Calculated properties

YTaN2 (space group P63/mmc), (11-20) surface, 4.7 Å film; HSE06 hybrid DFT; calculated bandgap energy: 0.00 eV
hexagonal Sc2SbSe (space group P-6m2, No. 187), (11-20) face, 7.9 Å thin film; HSE06 hybrid DFT; calculated bandgap energy: 0.00 eV
BaRhPd2Ga4 (space group R-3m); HSE06 hybrid DFT; calculated bandgap energy: 0.00 eV
wurtzite HgS; r2SCAN meta-GGA; calculated bandgap energy: 0.00 eV; vs lab value: HgS (P3121): band gap 2.1 eV (red form)
cubic HfMnIr2 (space group Fm-3m, No. 225); HSE06 hybrid DFT; calculated bandgap energy: 0.00 eV
Cs2Li3Br5 (space group C2/m), (010) surface, 4.3 Å film; r2SCAN meta-GGA; calculated bandgap energy: 5.37 eV
Pd3V2S8 (space group P-3m1), sheet, 3 layers; sX-LDA; calculated bandgap energy: 1.99 eV
FeCo5Ni2 (space group I4/mmm), (100) surface, 3.5 Å film; PBEsol+DMFT; calculated bandgap energy: 0.00 eV
cubic NbWMo2 (space group F-43m, No. 216), (110) face, 9.0 Å thin film; HSE06 hybrid DFT; calculated bandgap energy: 0.00 eV
tetragonal TiGa (space group I41/amd, No. 141), (001) face, 14.4 Å thin film; DFT (PBEsol); calculated bandgap energy: 0.00 eV
hexagonal Ca3Pt2In3 (space group P-62m, No. 189), (10-10) face, 12.7 Å thin film; DFT (PBEsol); calculated bandgap energy: 0.00 eV
Mg2Ru2Sn, film with its surfaces parallel to the (100) planes, with a thickness of about 10 Å, orientation given in the ordered crystal's own axes; HSE06 hybrid DFT; calculated bandgap energy: 0.00 eV
tetragonal TaIrZn2 (space group I-4m2, No. 119), (100) face, 10.4 Å thin film; r2SCAN meta-GGA; calculated bandgap energy: 0.00 eV
Sc2Al3Ge2, (100) film, about 10 Å thick (on the ordered crystal's own axes), with In for the outermost Al; HSE06 hybrid DFT; calculated bandgap energy: 0.00 eV
monoclinic Ti6As2O (space group C2/m, No. 12); DFT (PBEsol); calculated bandgap energy: 0.00 eV
monoclinic Cs2Tl3Cl5 (space group C2/m, No. 12), (010) face, 4.6 Å thin film; HSEsol; calculated bandgap energy: 4.85 eV
tetragonal In4GaP5 (space group I-4, No. 82), (100) face, 18.3 Å thin film; optB88-vdW; calculated bandgap energy: 1.06 eV; vs lab value: bulk Ga0.2In0.8P (alloy, F-43m): band gap 1.54 eV (single crystal, 300 K, direct, absorption)
YPt2Si (space group Pnma), (100) surface, 10.9 Å film; HSE06 hybrid DFT; calculated bandgap energy: 0.00 eV
Lu3ScNi2Ga2 (space group I4mm); BEEF-vdW; calculated bandgap energy: 0.00 eV
ScAgGe (space group P-6m2), (11-20) surface, 6.5 Å film; optPBE-vdW; calculated bandgap energy: 0.00 eV
trigonal YGa3Al2 (space group P-3m1, No. 164), (11-20) face, 11.3 Å thin film; HSE06 hybrid DFT; calculated bandgap energy: 0.00 eV
trigonal MgCdSSe (space group P3m1, No. 156), (11-20) face, 8.3 Å thin film; HSE06 hybrid DFT; calculated bandgap energy: 3.27 eV
orthorhombic PbO (space group P212121, No. 19); HISS; calculated bandgap energy: 3.24 eV; vs lab value: PbO (P4/nmm): band gap 1.94 eV (an indirect gap, at 300 K, by optical absorption, on a single crystal)
SnGe4C (space group Cm), (010) surface, 5.7 Å film; HSE06 hybrid DFT (remark: doubtful: the run may have ended in a false, metastable or unconverged electronic or spin state); calculated bandgap energy: 0.00 eV